DFT results

## Cs2NaCoC6N6 [Fm-3m], +3.6% biaxial strain in the (001) plane
HSE results
volume: 21.8 Å³ per atom

## C₄H₆O₂S₂ [P1̄, No. 2], at 6 GPa
DD-r2SCANH results
calculated band gap: 4.75 eV

## V₅Ge₃ [P6₃/mcm, No. 193], +1% uniaxial strain along [1-100]
PET-OMat-S (machine-learned potential) results
volume: 14.1 Å³ per atom
experimental value: unstrained V5Ge3 (P63/mcm): volume 14.23 Å³/atom (diffraction)

## La4AgAuPb4 [Cm]
GGA-PBEsol results
density: 9.818 g/cm³
mean distance to the nearest neighbour: 3.025 Å
lattice constant a: 11.76 Å
lattice constant b: 4.721 Å
lattice constant c: 11.49 Å
β of the conventional cell: 116.4 °